Calculated properties

compound & space group & system & theory & remark & result & lab value \\
\hline
InZnCsCl6 & P312 & - & HSE06 & - & calculated electronic band gap 5.16 eV & - \\
Ga9Hf2Mg & P4/mmm & Zr substitutional on Hf, 1 in 8 & r²SCAN & - & D(E) averaged from about 0.4 eV below to about 0.4 eV above E_F 0.366 states/eV per atom & - \\
MgRh2PtB & P4/mmm & Ga substituting for B, 1 in 8 & r²SCAN & doubtful: a label or description may not fit the structure that was computed & ⟨d⟩ from the doped site to its 6 NNs 2.484 angstrom & - \\
Ta6Mo & R-3m & - & HISS & - & D(E) averaged from about 0.4 eV below to about 0.4 eV above E_F 0.859 states/eV per atom & - \\
Nb2Co3Al & P63/mmc & - & r²SCAN & - & ΔH_f -0.20 eV/atom & - \\
Pd5RuGeSi2 & Amm2 & - & GGA-PBEsol & - & ΔH_f -0.57 eV/atom & - \\
NbAlC & P4/nmm & (110) surface, 4.4 Å film & r2SCAN+rVV10 & doubtful & D(E) averaged from about 0.2 eV below to about 0.2 eV above E_F 0.484 states/eV per atom & - \\
Ag5IrSc6 & Immm & neutral Ir on the Sc site (next to 6 Ag, 2 Ir and 6 Sc), 24-atom cell, from the pure elements & r²SCAN & - & energy of formation -0.69 eV & - \\
n = 2 Ruddlesden–Popper Ti2Sr3O7 & - & Re substitutional on Sr (9-fold site), 1 in 12 & HISS & - & calculated width of the largest electronic gap close to E_F 1.863 eV; calculated energy of the lowest unoccupied state relative to the highest occupied state 1.312 eV; total spin moment m_s of the cell 1 μ_B; largest on-site spin moment 0.508 μ_B & undoped Ti2Sr3O7 (I4/mmm): band gap = 3.14 eV (powder, UV-visible diffuse reflectance) \\
TiCu2 & Fd-3m & V substituting for Ti, 1 in 8 & PBEsol+DMFT & - & largest local d moment surviving at long times in the paramagnet 3.175 μ_B; largest instantaneous d-shell magnetic moment 3.408 μ_B & - \\
Cr5V3 & P4/mmm & neutral O interstitial, 32-atom cell & MS-PBEl & - & D(E) averaged from about 0.4 eV below to about 0.4 eV above E_F 0.630 states/eV per atom & - \\
AuZr4N3 & P63/mmc & - & GGA-PBEsol & - & D(E) averaged from about 0.4 eV below to about 0.4 eV above E_F 0.423 states/eV per atom & - \\
TiMo3Se3Te5 & P1 & neutral Ti-on-Mo antisite (next to 1 Se and 5 Te), 24-atom cell & r²SCAN & - & D(E) averaged from about 0.4 eV below to about 0.4 eV above E_F 0.585 states/eV per atom & - \\
ZnCu2Sr2 & Immm & - & HISS & - & calculated electronic band gap 0.00 eV & - \\
Ti2Zr2N3(110) slab & C2/m & 9.0 Å film & r²SCAN & - & average nearest-neighbor distance 2.079 angstrom; slab thickness between the outermost nuclei 8.141 angstrom; shortest nearest-neighbor distance 1.990 angstrom & - \\
RhPt5Zn6 & P2/m & neutral Zn vacancy (next to 7 Pt, 1 Rh and 4 Zn), 24-atom cell & GGA-PBEsol & - & D(E) averaged from about 0.4 eV below to about 0.4 eV above E_F 0.340 states/eV per atom & - \\